## cubic InCdRhIr (No. 216)
OFR2 results
calculated bandgap energy: 0.00 eV

## tetragonal Bi2LaO4Br (No. 123), [100] axis strained uniaxially by +0.8%
DD-r2SCANH results
calculated bandgap energy: 2.56 eV

## cubic GaRh7 (No. 225), [001] axis strained uniaxially by +1.6%
HSE06 hybrid DFT results
calculated bandgap energy: 0.00 eV

## tetragonal Pt8Co (No. 139), pressurized to 10 GPa
HSE06 hybrid DFT results
calculated bandgap energy: 0.00 eV

## tetragonal AlGa2In2As5 (No. 119), (001) biaxial strain, ε = +1.6%
HSE06 hybrid DFT results
calculated bandgap energy: 0.99 eV

## AgInSe (Cmcm), on the lattice of KInSe
DFT-LDA results
calculated bandgap energy: 0.00 eV

## tetragonal HgCs2SiSe4 (No. 121)
HISS results
calculated bandgap energy: 3.19 eV

## cubic Os2TiGe (No. 225)
DFT (PBEsol) results
calculated bandgap energy: 0.00 eV

## AgInSiTe4 (I-4)
r2SCAN+D3(BJ) results
calculated bandgap energy: 1.45 eV

## orthorhombic Be2Cd2S3Se (No. 38), pressurized to 7.5 GPa
HSE06 hybrid DFT results
calculated bandgap energy: 2.72 eV

## orthorhombic YO2 (No. 38)
DFT (PBEsol) results
calculated bandgap energy: 2.25 eV

## orthorhombic AuYSrS3 (No. 63)
HSE06 hybrid DFT results
calculated bandgap energy: 2.56 eV

## hexagonal AgPt (No. 187)
WC results
calculated bandgap energy: 0.00 eV

## monoclinic Al2Sr3As3P (No. 5), +2.4% [100] uniaxial strain, lateral dimensions fixed
PBEsol+D3 results
calculated bandgap energy: 1.17 eV

## tetragonal Nb8Te3Se (No. 107)
r2SCAN+D3(BJ)-ATM results
calculated bandgap energy: 0.00 eV

## Ga3AlPSb3 (Cm), -1% biaxial strain in the (010) plane
HSE06 hybrid DFT results
calculated bandgap energy: 0.67 eV

## rhombohedral Ti3N2 (No. 160), constrained to the Hf3N2 lattice
r2SCAN+rVV10 results
calculated bandgap energy: 0.00 eV

## wurtzite BAs (P63mc)
HSE06 hybrid DFT results
calculated bandgap energy: 1.82 eV
experiment: BAs (zincblende, F-43m): band gap 1.83 eV (single crystal, UV-Vis transmission)

## tetragonal manganese(II) sulfide (No. 119)
r2SCAN meta-GGA results
calculated bandgap energy: 2.15 eV

## spinel zinc gallate (No. 227)
revPBE0 results
calculated bandgap energy: 5.12 eV

## hexagonal ScCsS2 (No. 194)
r2SCANh results
calculated bandgap energy: 2.69 eV

## trigonal Ga4NP2Sb (No. 156), [1-100] axis strained uniaxially by -1%
HSE06 hybrid DFT results
calculated bandgap energy: 0.00 eV

## Ge2Si (P3m1), -2.25% biaxial strain in the (0001) plane
GLLB-SC results
calculated bandgap energy: 0.59 eV

## Ti2S4Br3Cl (P1), on the lattice of Hf2S4Br3Cl
DD-r2SCANH results
calculated bandgap energy: 2.35 eV

## cubic CdZn3Te4 (No. 215)
HSE06 hybrid DFT results
calculated bandgap energy: 1.98 eV

## cubic FeCrTa2 (No. 225), (001) biaxial strain, ε = +1%
TM results
calculated bandgap energy: 0.00 eV

## tetragonal Cs4FrHBr4 (No. 87)
DFT (PBEsol) results
calculated bandgap energy: 2.88 eV

## Ta3NbRh4In2 (Amm2)
HSE06 hybrid DFT results
calculated bandgap energy: 0.00 eV

## tetragonal Ga2Ni2Sc (No. 139)
DFT-LDA results
calculated bandgap energy: 0.00 eV

## orthorhombic SnGeO4 (No. 47), [100] axis strained uniaxially by +1.5%
HSE06 hybrid DFT results
calculated bandgap energy: 2.68 eV

## LiSrCuF6 (P312)
HSE06 hybrid DFT results
calculated bandgap energy: 4.18 eV

## monoclinic CrVNb4C2N4 (No. 8), (100) biaxial strain, ε = -3%
DFT (PBEsol) results
calculated bandgap energy: 0.00 eV